HSE06@PBE gives cubic CsGeI3 (space group Pm-3m) (remark: doubtful: differences from other cells or methods may come from unequal k-meshes, smearings or other settings) a theoretical smallest direct gap of 1.093 eV. In the lab, CsGeI3 (R3m) shows a band gap of 1.6 eV.
GGA-PBE gives Cu2CsI3 (space group Cmcm) ((010)-plane biaxial strain: +0.75%) a hole mass (harmonic mean over directions) of 1.423 m_e.
PBE+D3(BJ) gives SnHfS4 (space group P2/m) an energy of formation of -1.05 eV/atom.
GGA-PBE predicts that Ga3AlAs4 (space group Cm) (+3% uniaxial strain along [001]) has a theoretical smallest direct gap of 0.514 eV. In the lab, Ga0.75Al0.25As (alloy, F-43m) shows a band gap of 1.81 eV (film, 300 K, direct, reflectivity).
PET-OMat-S (machine-learned potential) gives NbSiC2 (space group P6_3mc) a bulk modulus of 184 GPa.
rev-vdW-DF2 predicts that ordered CdSe0.5Te0.5 (space group P4/nmm) (relaxed from the Pmn2_1 phase) has an energy of formation of -0.36 eV/atom.
GGA-PBEsol gives wolframite-type WNiO4 (uniaxial ε_[001] = +1.5%, ε⊥ = 0) (remark: doubtful) a hole mass (harmonic mean over directions) of 2.341 m_e.
r²SCAN predicts that VWO5 (space group Pmn21) (-1.2% biaxial strain in the (001) plane) has a lattice constant a of 3.753 Å, a lattice constant b of 3.867 Å, a lattice constant c of 12.25 Å, a density of 5.879 g/cm³, a mean distance to the nearest neighbour of 1.783 Å and a shortest distance from W to its first shell of neighbours of 1.767 Å.